{"compound": "Hf1 O8 Zr3", "space_group": "C222", "system": "at the lattice parameters of HfTi3O8", "method": "WC", "average electron effective mass [m₀]": 0.48}
{"compound": "O", "space_group": "R-3m", "system": "at 1.5 GPa", "method": "rev-vdW-DF2", "strong-absorption edge at α = 10 × 10⁴ cm⁻¹ [eV]": 6.098, "R(589 nm) [%]": 4.022, "refractive index at 589 nm": 1.502, "extinction coefficient at 589 nm": 0.000, "refractive index at 193 nm": 2.724, "extinction coefficient at 193 nm": 1.249, "experiment": "O2 (solid) at ambient pressure: refractive index = 1.25 (4 K)"}
{"compound": "In4NP2Sb", "space_group": "P3m1", "system": "P3m1 order with 30% unlike pairs", "method": "HSE06", "computed VBM–CBM gap [eV]": 0.00}
{"compound": "Al1 Mg1 Nb1 Ru1", "space_group": "F-43m", "method": "vdW-DF", "lowest optical-branch frequency at the BZ center (negative for an imaginary mode) [cm^-1]": 172.4}
{"compound": "Ge1 Rh1", "space_group": "P6_3mc", "method": "r²SCAN", "average volume per atom [Å3/atom]": 20.4, "experiment": "Ge1 Rh1 (Pnma): volume = 15.01 Å³/atom (diffraction)"}
{"compound": "Ag1 Au1 La2 O4", "space_group": "P-1", "system": "+2% strain along [010], no Poisson relaxation", "method": "GGA-PBEsol", "computed direct band gap [eV]": 1.700}
{"compound": "Cr2 Fe1 Ga1 N1", "space_group": "P4/mmm", "method": "GGA-PBEsol", "average volume per atom [Å3/atom]": 10.6}
{"compound": "Ni1 Ru2 Ti1", "space_group": "P4/mmm", "method": "GGA-PBEsol", "remark": "without LO-TO splitting", "highest-frequency Γ mode without LO–TO splitting [cm^-1]": 263}
{"compound": "Al1 Cu1 Ru1 Zr1", "space_group": "F-43m", "method": "LDA", "density of states within about 0.2 eV of the Fermi energy [states/eV per atom]": 0.594, "avg. Fermi velocity v_F [10⁵ m/s]": 4.361}
{"compound": "CsRbLi2GeO4", "space_group": "P-1", "method": "MACE-MPA-0+D3(BJ) (machine-learned potential)", "arithmetic mean of the Voigt and Reuss shear moduli [GPa]": 23.81, "Young's modulus (Voigt–Reuss–Hill average) [GPa]": 60.37, "Voigt-Reuss-Hill Poisson ratio ν_VRH": 0.268, "v_L (polycrystal) [km s⁻¹]": 4.179, "shear sound speed (polycrystalline) [km s⁻¹]": 2.353, "Debye temperature from elastic constants [K]": 310.4}
{"compound": "Cu2PtNiAl4", "space_group": "Imma", "method": "MACE-MPA-0 (machine-learned potential)", "average volume per atom [Å3/atom]": 13.2}
{"compound": "Hf4 N4 Ru1 V1", "space_group": "Cm", "method": "MACE-MPA-0 (machine-learned potential)", "E_f [eV per atom]": -1.31}
{"compound": "C14H18Ag2Cl4N2", "space_group": "C2/m", "system": "+1.5% (001) biaxial strain", "method": "HSE06+D3", "average volume per atom [Å3/atom]": 11.8}
{"compound": "Pt4 W1", "space_group": "I4/m", "method": "r²SCAN", "E_f [eV per atom]": -0.27}
{"compound": "F4 Mn1 Zn1", "space_group": "Pnc2", "method": "r²SCAN", "remark": "not the ground state; doubtful", "directionally averaged hole effective mass (harmonic mean) [m₀]": 3.392}
{"compound": "As2 Mo2 P1", "space_group": "Cm", "method": "AM05", "remark": "doubtful: it includes the strain energy of another functional's geometry", "E_f [eV per atom]": -0.36}
{"compound": "Al1 Hf2 Mg1 Ni4", "space_group": "P312", "method": "r²SCAN", "density of states within about 0.4 eV of the Fermi energy [states/eV per atom]": 0.592, "energy difference ΔE with respect to the P-3m1 ordered configuration [meV/atom]": -1.571}
{"compound": "I6 K1 Ta1", "space_group": "C2/m", "method": "HSE06+D3", "density ρ [g cm⁻³]": 4.634, "mean distance to the closest neighbouring atom [Å]": 2.850, "lattice parameter along the a axis [Å]": 8.561, "lattice parameter b [Å]": 12.01, "cell length c [Å]": 7.118, "angle between the a and c axes of the conventional cell [degrees]": 106.1}
{"compound": "Ga1 Hf6 N1 Tl1", "space_group": "F-43m", "method": "PET-OMat-S (machine-learned potential)", "remark": "without LO-TO splitting", "highest-frequency Γ mode without LO–TO splitting [cm^-1]": 477}
{"compound": "F2 Mo1 O1 Tl1", "space_group": "P4/mmm", "system": "ordered variant in P4/mmm", "method": "TM", "density of states within about 0.4 eV of the Fermi energy [states/eV per atom]": 0.493, "spin polarization around the Fermi energy [%]": -32.11, "maximum local spin moment [Bohr magnetons]": 0.626}
{"compound": "Ba2 O6 Pb1 Ti1", "space_group": "Fm-3m", "system": "+3% (001) biaxial strain", "method": "GLLB-SC", "directionally averaged hole effective mass (harmonic mean) [m₀]": 1.553}
{"compound": "Ba1 Ca1 Mo2 O8", "space_group": "I-4", "method": "SevenNet-l3i5 (machine-learned potential)", "arithmetic mean of the Voigt and Reuss shear moduli [GPa]": 21.48, "Young's modulus (Voigt–Reuss–Hill average) [GPa]": 57.73, "c11 [GPa]": 99.34, "c12 [GPa]": 48.95, "c13 [GPa]": 44.10, "c33 [GPa]": 83.53}
{"compound": "Zn4HgS4Te", "space_group": "Cm", "method": "r²SCAN", "remark": "doubtful", "directionally averaged hole effective mass (harmonic mean) [m₀]": 0.463}
{"compound": "Mo2 Si1", "space_group": "I4/mcm", "method": "PET-OMat-S (machine-learned potential)", "average volume per atom [Å3/atom]": 14.6}
{"compound": "PbWF6", "space_group": "I4/m", "method": "r²SCAN", "density of states within about 0.2 eV of the Fermi energy [states/eV per atom]": 1.953}
{"compound": "CdZnTe2", "space_group": "P3m1", "method": "r²SCAN", "average volume per atom [Å3/atom]": 31.8}
{"compound": "As1 Ca1 Mg1 P1 Sr1", "space_group": "Cmc2_1", "system": "(100) plane strained biaxially by +3.6%, remaining dimensions unchanged", "method": "mBEEF", "directionally averaged hole effective mass (harmonic mean) [m₀]": 0.536, "avg. in-plane stress (+ = tension) [GPa]": 3.401}
{"compound": "stannite Ag2ZnSnS4", "method": "r²SCAN", "average volume per atom [Å3/atom]": 22.9}
{"compound": "Cu6 Hf3 Ti1", "space_group": "Amm2", "method": "GGA-PBEsol", "average volume per atom [Å3/atom]": 14.8}
{"compound": "Gd2MoO2", "space_group": "I4/mmm", "system": "+2% uniaxial strain along [001], other dimensions held", "method": "r2SCAN-L", "density of states within about 0.2 eV of the Fermi energy [states/eV per atom]": 0.471, "spin polarization around the Fermi energy [%]": -66.42, "maximum local spin moment [Bohr magnetons]": 6.754}
{"compound": "MnFe2Pt2Pd", "space_group": "P4/mmm", "method": "PET-OMat-S (machine-learned potential)", "arithmetic mean of the Voigt and Reuss shear moduli [GPa]": 69.76, "Young's modulus (Voigt–Reuss–Hill average) [GPa]": 183.1, "c11 [GPa]": 271.4, "c12 [GPa]": 71.20, "c13 [GPa]": 136.7, "c33 [GPa]": 236.8}
{"compound": "Bi8 Pd1 Rh2 Zn1", "space_group": "I4/mmm", "method": "GGA-PBEsol", "density of states within about 0.4 eV of the Fermi energy [states/eV per atom]": 0.365}